[r²SCAN+D3(BJ)] AuS2Cl (space group C222_1, no. 20), on the lattice of AuS2Br: calculated minimum direct energy gap = 1.297 eV
[r2SCAN] Na4AuIBrCl (space group P2/m, no. 10), -0.8% uniaxial strain along [001]: lowest zone-center optical phonon frequency (negative if imaginary) = 37.25 1/cm, ⟨ε∞⟩ = 3.459, mean long-wavelength refractive index = 1.860
[LAK] Sn3PbGe4Si4 (space group P1, no. 1): calculated band gap Eg = 0.25 eV
[HSE06] 3R-AgInO2, +1% uniaxial strain along [11-20]: calculated minimum direct energy gap = 2.603 eV; vs expt.: unstrained AgInO2 (3-layer polytype, R-3m): smallest direct gap 3.0 eV (powder, diffuse reflectance)